Simulation summary

Task: estimate the PBE result for HfZrCN (space group No. 123).
Answer: lowest optical phonon at the zone centre (negative if imaginary) 181.4 cm⁻¹

Task: estimate the PBEsol result for α-Ti (space group P63/mmc) (under +1.6% of biaxial strain in the (0001) plane).
Answer: lattice constant a 2.943 Å and lattice constant c 4.534 Å
In experiments on unstrained Ti (hcp, P63/mmc), a = 2.95, c = 4.71 Å.

Q: What does LDA give for SnO₂ (space group No. 154)?
A: The density is 5.688 g/cm³, the mean distance to the nearest neighbour is 1.947 Å, the lattice constant a is 5.013 Å, the lattice constant c is 6.065 Å and the mean distance from Sn to its 4 nearest neighbours is 1.956 Å.
In the lab, SnO2 (P42/mnm) shows a density of 6.99 g/cm³.

Task: estimate the PBE result for a neutral V_Ti center in CsCl-type TiRu (ruthenium-rich, 32 atoms/cell).
Answer: formation energy 2.36 eV

Task: estimate the PBEsol result for the (101̄0) face of hexagonal-diamond Ge (space group No. 194) (film thickness: 10.4 Å, termination: H).
Answer: distance between the film's outermost nuclei other than H 7.990 Å and shortest distance between two atoms other than H 2.444 Å

Q: What does r2SCAN+D3(BJ) give for an As_S center in wurtzite CdS (space group No. 186) (1 out of 24)?
A: The largest spin moment on one atom is 0.230 μB.

Q: What does SCAN give for the (110) surface of AlSb (space group F-43m) (17.4 Å film)?
A: The theoretical band gap is 0.78 eV.
When bulk AlSb (F-43m) is measured, the band gap is 1.6 eV.

Q: What does PBEsol give for an atomically thin sheet of Sn₃Te₄Se₂?
A: The electron affinity is 5.16 eV.

Q: What does WC give for the (100) face of η2-AlCu (6.0 Å thin film)?
A: The work function is 4.13 eV.

Q: What does PBE give for the (110) face of AuPt (space group No. 123) (5.9 Å thin film) (remark: doubtful: it includes the strain energy of another functional's geometry)?
A: The surface energy is 1.28 J/m².

Q: What does PET-OMat-S+D3(BJ) (machine-learned potential) give for the (110) surface of K4PtNiH4 (space group P4/mmm) (8.5 Å film)?
A: The surface energy is 0.35 J/m².

Task: estimate the PBEsol result for the (110) face of ZnTe (12.9 Å thin film).
Answer: ionization energy 5.14 eV
In the lab, it shows an ionisation energy of 5.76 eV ((110) face).

Q: What does PBE give for the (112̄0) face of PdNiSi₄ (space group No. 166) (3.9 Å thin film) (remark: doubtful: it includes the strain energy of another functional's geometry)?
A: The surface energy is 1.01 J/m².

Q: What does r2SCAN give for the (101̄0) face of NiAs-type MgTe (7.2 Å thin film)?
A: The mean distance to the nearest neighbour is 2.918 Å, the distance between the film's outermost nuclei is 6.049 Å and the shortest distance between two atoms is 2.909 Å.

Q: What does HSEsol give for ScGaAl₂O₆ (space group No. 6)?
A: The theoretical band gap is 5.14 eV.

Task: estimate the PBE+D3(BJ) result for Sn₂GeS₃Se₃ (space group No. 157).
Answer: shear modulus (Hill average) 21.35 GPa, Young's modulus (Hill average) 53.49 GPa, highest zone-centre vibration of the computed cell 322.1 cm⁻¹, energy of mixing from GeSSe and SnSSe in the P3m1 structure 12.54 meV/atom and Poisson's ratio (Hill average) 0.253

Q: What does r2SCAN give for the (100) surface of ε-Ag3Sn (space group Pmmn) (9.6 Å film) (remark: doubtful: it includes the strain energy of another functional's geometry)?
A: The surface energy is 0.63 J/m².

Q: What does PBEsol give for a (100)-oriented slab of CeFeSi (~8 Å thick, indexed on the ordered crystal's axes)?
A: The lattice constant a is 3.992 Å, the lattice constant b is 6.568 Å, the mean distance to the nearest neighbour is 2.390 Å and the height between the outermost atoms is 6.241 Å.

Q: What does GFN1-xTB (tight binding) give for InGa₂Al₄PAs₆ (space group No. 8)?
A: The volume is 22.6 Å³ per atom.

Task: estimate the MACE-MPA-0 (machine-learned potential) result for Ga₈P₇N (space group No. 225).
Answer: formation energy 0.02 eV per atom

Q: What does PBEsol give for an As_Te center in a sheet of HfSeTe (with 14.3% arsenic)?
A: The height between the outermost atoms is 3.402 Å, the mean distance from the doped site to its 3 nearest neighbours is 2.631 Å and the change in area per atom is -1.355 %.

Task: estimate the PBE result for B₄Sb₃As (space group No. 215) (remark: doubtful).
Answer: mean electronic relative permittivity 11.31 and long-wavelength refractive index (mean over directions) 3.363

Q: What does r2SCAN give for a neutral Si_Ti center in TiSi (space group No. 65) (32-atom supercell)?
A: The mean outward shift of the defect site's first shell of neighbours is -0.015 Å and the largest shift of a host atom is 0.211 Å.

Q: What does PBE give for ordered Na₀.₇₅Li₀.₂₅F (space group No. 221)?
A: The mean electronic relative permittivity is 1.889, the long-wavelength refractive index (mean over directions) is 1.374 and the birefringence (extraordinary less ordinary index) is 0.000.